DFT results

| Compound | Symmetry | Case | Theory | Remark | Result | experiment |
|---|---|---|---|---|---|---|
| Hf2Mg3 | No. 166 | - | PET-MAD-S 1.6 (machine-learned potential) | - | energy of formation 0.05 eV/atom | - |
| TaRb3S2Se2 | No. 42 | point defect As_{S}, 12.5% As doping | HSE06 | - | lattice constant a 10.48 Å; lattice constant b 12.82 Å; lattice constant c 8.552 Å; mean distance from the doped site to its nearest neighbour 2.455 Å; change in volume per atom 1.074 % | - |
| Nb2SrKO6 | No. 65 | point defect Se_{O} (site 2 of 2), 1-in-18 replacement | HSEsol | - | density of states within about 0.4 eV of the Fermi level 0.157 states/eV per atom | - |
| A15 Nb3Al | Pm-3n | - | r2SCAN | - | lattice constant a 5.179 Å | a = 5.187 Å (A15, pressed powder fired in helium) |
| MgF2 | - | (110) film, about 10 Å thick | PBEsol | - | electron affinity 2.90 eV | - |
| La2Cu4GeSbP2 | I212121 | - | HSE06 | - | energy of formation -0.74 eV/atom | - |
| RuZr3O (110) surface | No. 63 | 12.6 Å thick | r2SCAN | - | work function 3.32 eV | - |
| GaY3Se2 (010) surface | No. 71 | 14.4 Å thick | r2SCAN+rVV10 | - | work function 3.43 eV | - |
| Au5Pd5Sc2 | No. 12 | - | r2SCAN | - | lattice constant a 12.25 Å; lattice constant b 3.964 Å; lattice constant c 9.120 Å | - |
| Ti3CN2 (100) surface | No. 129 | 9.0 Å thick | BEEF-vdW | - | density of states within about 0.2 eV of the Fermi level 0.432 states/eV per atom | - |
| Al3Cu3Pt4 (11-20) surface | No. 156 | 8.3 Å thick | PBEsol | - | density of states within about 0.2 eV of the Fermi level 0.387 states/eV per atom | - |
| HfTi2S3Se3 | Cm | - | vdW-DF2 | - | density of states within about 0.4 eV of the Fermi level 0.273 states/eV per atom | - |
| AgAu2 (100) surface | No. 62 | 11.6 Å thick | r2SCAN | - | surface energy 1.11 J/m2 | - |
| AlB2-type ScB2 | No. 191 | point defect Lu_{Sc}, 1-in-18 replacement | r2SCAN+D3(BJ)+SOC | doubtful: it includes the strain energy of another functional's geometry | substitution energy 0.52 eV | - |
| CrVTaC2 | No. 160 | - | r2SCAN | - | calculated band gap 0.00 eV | - |
| B7P4AsSb2 | No. 8 | point defect Li_{i}×, 42-atom simulation cell | HSE06 | - | calculated widest gap near the Fermi level 1.259 eV; calculated gap between filled and empty levels 0.000 eV | - |
| Y2Cu2Ga | Cmmm | (110) surface, 11.6 Å film | optPBE-vdW | - | work function 3.27 eV | - |
| Hf3Rh2NiGa3 | P31m | neutral Ga-on-Hf antisite, 27-atom cell | r2SCAN | - | density of states within about 0.4 eV of the Fermi level 0.463 states/eV per atom | - |
| InAl5As5Sb | Pm | neutral As-on-Al antisite (site 5 of 5), 24-atom cell | r2SCAN | - | mean outward shift of the defect site's first shell of neighbours 0.146 Å; largest shift of a host atom 0.166 Å | - |
| Hf2S3Se | No. 6 | isolated sheet, 2-layer-thick film | GW (G0W0@r2SCAN) | - | calculated smallest direct gap 2.136 eV | - |
| Pt3RhV2 (110) surface | No. 25 | 6.6 Å thick | PBEsol | - | surface energy 2.32 J/m2 | - |
| Bi4SeTe5 | C2/m | (010) surface, 4.3 Å film | LDA | - | calculated band gap 0.27 eV | - |
| Nb5Si3 | No. 69 | point defect Mg_{Nb} (11-fold site), 1-in-20 replacement | TM | doubtful: it includes the strain energy of another functional's geometry | substitution energy 1.80 eV | - |
| pyrite-type ZnO2 | - | point defect Sc_{Zn}, 1-in-16 replacement | DD-r2SCANH | - | calculated widest gap near the Fermi level 3.993 eV; calculated gap between filled and empty levels 0.000 eV; net spin moment of the cell 1 μB; largest spin moment on one atom 0.140 μB | ZnO2 (Pa-3): band gap 4.6 eV (nanostructure, optical absorption) |